DFT results

formula; symmetry; system; observed; functional; remark; volume per atom [Å³ per atom]
Hf2NiRuSi2; R-3m, No. 166; -; -; LDA; -; 16.6
HgSSeZn; P3m1, No. 156; -; -; PET-OMat-S (machine-learned potential); -; 25.2
Al3B3N4As2; P3m1; at 1.5 GPa; -; r2SCAN+D3(BJ); -; 12.5
O6Si2Sn; C2, No. 5; -; -; MACE-MPA-0 (machine-learned potential); -; 14.9
ordered Ge0.5Sn0.5O; P2_1/m, No. 11; P = 9 GPa; -; PBE+D3(BJ); -; 13.7
HSeY; P-6m2, No. 187; (0001) plane strained biaxially by +0.5%; -; PBE; -; 16.8
CdP2Sn; P-4m2, No. 115; P = 2 GPa; -; PBEsol; -; 24.3
FeSi-type RuSi; P2_13, No. 198; -; -; PET-OMat-S (machine-learned potential); -; 13.3
PbSnO3; P4mm; -; PbSnO3 (Fd-3m): volume = 15.39 Å³/atom (diffraction); WC; -; 14.1
ordered Al0.75Ga0.25N; Pm-3m, No. 221; P = 16 GPa; -; PBEsol; -; 8.1
CoLi2Mn3O8; R-3m, No. 166; +3% strain applied along the [11-20] axis; -; MACE-MPA-0 (machine-learned potential); -; 10.3
F6WZn; R-3, No. 148; -; -; PET-OMat-S (machine-learned potential); -; 14.9
GeO8Si2Sn; Pmmm, No. 47; +1.6% strain applied along the [010] axis; -; rSCAN; -; 9.4
CoAg2Cu; P-6m2; -0.5% biaxial strain in the (0001) plane; -; PET-OMat-S (machine-learned potential); -; 14.6
ordered Ta0.2Nb0.8N; P-6m2, No. 187; -; -; PBE; -; 10.9
CsF2ITl; Imm2, No. 44; -; -; PET-MAD-S 1.6 (machine-learned potential); -; 30.9
H4K2Pd; I4/mmm, No. 139; -; -; PBE; -; 18.8
AuHg3; Pm-3m, No. 221; -; -; PBE+D3(BJ); -; 21.2
C7NbSi6; R3m, No. 160; -; -; SevenNet-0 (machine-learned potential); -; 11.0
FeCoPdNi; Pmmm; -; -; WC; -; 11.9
AgInLi2; F-43m, No. 216; -; volume = 17.74 Å³/atom (diffraction); PBEsol; -; 17.0
SSiZr; P4/nmm, No. 129; (001) plane strained biaxially by +2.4%; unstrained SSiZr (P4/nmm): volume = 16.86 Å³/atom (diffraction); r²SCAN; -; 17.7
Cu2NF; P-4m2; -; -; LDA; -; 11.0
GeSc2S4; I-4m2; -; -; LDA; -; 19.3
Mo4Si8Ti3Zr; C2, No. 5; -; -; MACE-MPA-0 (machine-learned potential); doubtful: it relaxed to a cell whose proportions differ from the given one's by over 8%; 15.7
ClSZn; P2_1/m, No. 11; -; -; LDA; -; 18.1
InAlP2; R3m; at 8 GPa; -; PBEsol; -; 20.9
zinc-blende InAs; F-43m; -; volume = 27.79 Å³/atom (diffraction); r2SCAN+D3(BJ); -; 28.1
BaAg4La; F-43m; -; -; PET-MAD-S 1.6 (machine-learned potential); -; 24.2
Ga4Sr; I4/mmm, No. 139; -; volume = 21.22 Å³/atom (120 K, diffraction); PBE; -; 22.0
In2SeS; Pmn21; -0.8% biaxial strain in the (001) plane; -; MACE-MPA-0 (machine-learned potential); -; 26.7
HfZrV2W2; Pmma; -; -; PET-OMAD-S (machine-learned potential); -; 16.9